First-principles data

formula; symmetry; case; functional; remark; result; experiment
Sr4AsBiO; No. 107; cell parameters taken from Sr4PBiO; hybrid DFT (HSE06); -; calculated minimum direct band gap 1.745 eV; -
CaSr3H8; No. 139; -; hybrid DFT (HSE06); -; calculated minimum direct band gap 1.607 eV; -
AgHTe; No. 11; -; hybrid DFT (HSE06); doubtful: it relaxed to a cell whose proportions differ from the given one's by over 8%; "calculated minimum direct band gap 1.354 eV; hole conductivity effective mass (directional harmonic mean) 0.297 m0"; -
LiNaTe; No. 189; -; DD-RSH-CAM; -; calculated minimum direct band gap 3.508 eV; -
Ag2MgGeSe4; No. 82; +1.6% uniaxial strain parallel to [100]; DFT (r2SCAN); -; calculated minimum direct band gap 0.987 eV; -
AuAsO4; No. 15; cell parameters taken from AuPO4; hybrid DFT (HSE06); -; calculated minimum direct band gap 3.854 eV; -
MoInO4F; No. 12; +3% uniaxial deformation along [001], cell otherwise fixed; DFT-PBEsol; -; calculated minimum direct band gap 3.944 eV; -
SiO2; No. 46; -; CAM-B3LYP; -; calculated minimum direct band gap 10.41 eV; SiO2 (P42/mnm): optical gap = 8.75 eV (single crystal, 290 K, optical absorption threshold)